DFT results

[r2SCAN+U+rVV10] (H3O)2LiTiF6 [C2/m]: energy of formation = -2.15 eV per atom
[DFT (r2SCAN)] MnMgS2 [R3m]: mean electron mass = 1.50 electron masses
[DFT (r2SCAN)] Zn2Sr6Ba [C2/m] (remark: metallic, and in good metals electrons carry most of the heat): bulk over shear modulus = 1.49, longitudinal sound speed = 2.90 km/s, transverse sound speed = 1.73 km/s, mean sound speed = 1.91 km/s, Debye temperature = 160 K, minimum lattice thermal conductivity = 0.28 W/(m K)
[DFT (r2SCAN)] ordered Hf0.5Zr0.5Ir [Cmcm]: electrons per atom (filled shells, Hf 5d) = 2.9, band centre from the Fermi level (filled shells, Hf 5d) = -2.83 eV, electrons per atom (filled shells, Zr 4d) = 3.0, band centre from the Fermi level (filled shells, Zr 4d) = -3.52 eV, electrons per atom (filled shells, Ir 5d) = 8.0, band centre from the Fermi level (filled shells, Ir 5d) = -3.23 eV
[r2SCAN+rVV10 shifted to the HSE06 gap] C13H14O2 [P21]: refractive index at 589 nm (at 25° from c) = 1.73, refractive index at 589 nm (along b) = 1.74, refractive index at 589 nm (at 42° from a) = 2.09
[r2SCAN+rVV10] SnTeSe3 [P63mc]: states at Fermi level with spin-orbit coupling = 0.02 per eV per atom
[r2SCAN+U+rVV10] titanium(III) oxide chloride [Pmmn]: bulk over shear modulus = 1.50, longitudinal sound speed = 5.00 km/s, transverse sound speed = 2.97 km/s, mean sound speed = 3.29 km/s, Debye temperature = 380 K, minimum lattice thermal conductivity = 0.92 W/(m K) [lab value: TiOCl (low-temperature dimerised phase, P21/m): Debye temperature = 210 K (single crystal, calorimetric, relaxation calorimetry)]
[DFT (r2SCAN)] Zr4V4Ni3Ru [Amm2]: states at the Fermi level per eV per atom of its element (Zr 4d) = 0.66, states at the Fermi level per eV per atom of its element (V 3d) = 0.91, states at the Fermi level per eV per atom of its element (Ni 3d) = 0.49, states at the Fermi level per eV per atom of its element (Ru 4d) = 0.25
[r2SCAN+rVV10] V2CdO2F8 [P-1]: hole mass (at 8° from [110]) = 3.5 m_e, hole mass (at 11° from [1−1−1]) = 21 m_e, hole mass (at 10° from [01−1]) = 42 m_e
[r2SCAN+rVV10 shifted to the HSE06 gap] Ga2CuSe3Br [Cm]: refractive index at long wavelengths = 2.52, electronic permittivity = 6.37, refractive index at 589 nm = 2.79, birefringence at long wavelengths = 0.064, birefringence at 589 nm = 0.132, onset of direct absorption at 1 per μm = 1.97 eV
[hybrid DFT (HSE06)] ScCeRb2S4 [P2/m]: theoretical least direct gap = 2.55 eV
[r2SCAN+rVV10] InSb2S4Cl [C2/m], 121Sb Mössbauer spectrum: mean isomer shift against InSb = -6.40 mm/s
[DFT (r2SCAN)] Rb4CuZn3F12 [I4/mmm]: hole mass (in the ab plane) = 4.3 m_e, hole mass (along c) = 13 m_e
[DFT (r2SCAN)] Sr3Rh2Sn4 [C2/m]: colour CIELAB (L*) = 73, colour CIELAB (a*) = 0.00, colour CIELAB (b*) = 5, colour CIELAB (C*) = 5
[DFT (r2SCAN)] Ba2HfTiS6 [Fm-3m]: nearest neighbours (Ti–S) = 2.41 Å, nearest neighbours (Hf–S) = 2.50 Å, nearest neighbours (Ba–S) = 3.47 Å
[DFT (r2SCAN)] ThTl2F6 [P-62m]: energy of formation = -3.35 eV per atom